First-principles data

formula & space group & system & experiment & theory & result \\
\hline
elpasolite-type InAgCs2F6 & - & - & - & DFT (r2SCAN) & lattice constant a 9.057 Å \\
cubic AlRu2Mo & Fm-3m & Mo-site W, site fraction 1/8 & - & DFT (PBEsol) & lattice constant a 6.058 Å; mean distance from the doped site to its 8 nearest neighbours 2.612 Å; change in volume per atom 0.111 % \\
maslovite (BiPtTe) & - & Te-site Br, site fraction 1/8 & - & DFT (r2SCAN) & lattice constant a 6.731 Å; mean distance from the doped site to its 4 nearest neighbours 2.891 Å; change in volume per atom 0.306 % \\
trigonal ZrHfSe2Te2 & P3m1 & Te-site Bi (next to 3 Zr), doped with 25% bismuth & - & r2SCAN+D3(BJ) & lattice constant a 3.820 Å; lattice constant c 13.30 Å; mean distance from the doped site to its 3 nearest neighbours 3.150 Å; change in volume per atom -0.559 % \\
monoclinic Co4ZrCaSi4 & C2/m & - & - & DFT (PBEsol) & lattice constant a 10.32 Å; lattice constant b 3.783 Å; lattice constant c 7.547 Å; density 5.798 g/cm³; mean distance to the nearest neighbour 2.353 Å; β of the conventional cell 111.3 ° \\
trigonal Zn3Si2GeN6 & P31m & Si-site Ga, site fraction 1/6 & - & DFT (PBE) & lattice constant a 5.417 Å; lattice constant c 5.311 Å; mean distance from the doped site to its 4 nearest neighbours 1.999 Å; change in volume per atom 0.783 % \\
trigonal Al2PAs & P-3m1 & - & - & DFT (PBE) & lattice constant a 3.692 Å; lattice constant c 23.56 Å \\
rhombohedral ZnHgSSe & R3m & - & - & DFT (PBE) & lattice constant a 4.142 Å; lattice constant c 20.32 Å \\
trigonal Ge2Si & P3m1 & - & - & DFT (PBEsol) & lattice constant a 3.942 Å; lattice constant c 19.53 Å \\
phenacite-type germanium nitride & - & N-site C (site 2 of 2), site fraction 1/16 & - & DFT (PBEsol) & lattice constant a 8.152 Å; lattice constant c 3.091 Å; mean distance from the doped site to its 3 nearest neighbours 1.908 Å; change in volume per atom 1.217 % \\
Ga3Al2N5 & I-4m2 & - & - & DFT (r2SCAN) & lattice constant a 3.150 Å; lattice constant c 22.20 Å \\
orthorhombic Ge3Si3N8 & Imm2 & Ge-site B (6-fold site), site fraction 1/6 & - & DFT (r2SCAN) & lattice constant a 5.607 Å; lattice constant b 5.614 Å; lattice constant c 7.980 Å; mean distance from the doped site to its 6 nearest neighbours 2.004 Å; change in volume per atom -1.150 % \\
Zn4TeSe3 & P-43m & Li substituting for Zn, 1 in 16 & - & DFT (PBE) & lattice constant a 5.847 Å; mean distance from the doped site to its 4 nearest neighbours 2.557 Å; change in volume per atom -0.309 % \\
monoclinic MoWP2As2 & Cm & As-site Te (5-fold site), doped with 8.33% tellurium & - & DFT (r2SCAN) & lattice constant a 11.52 Å; lattice constant b 3.234 Å; lattice constant c 5.202 Å; mean distance from the doped site to its 5 nearest neighbours 2.636 Å; change in volume per atom 1.331 % \\
Ga2S2Se & Cc & - & - & DFT (PBEsol) & lattice constant a 11.30 Å; lattice constant b 6.557 Å; lattice constant c 7.046 Å \\
BaGe5 & Imma & - & a = 4.873, b = 8.342, c = 13.72 Å (293 K, diffraction, on the paper's own axes) & DFT (PBEsol) & lattice constant a 4.859 Å; lattice constant b 8.266 Å; lattice constant c 13.58 Å; density 6.094 g/cm³; mean distance to the nearest neighbour 2.716 Å; shortest distance between two atoms 2.570 Å \\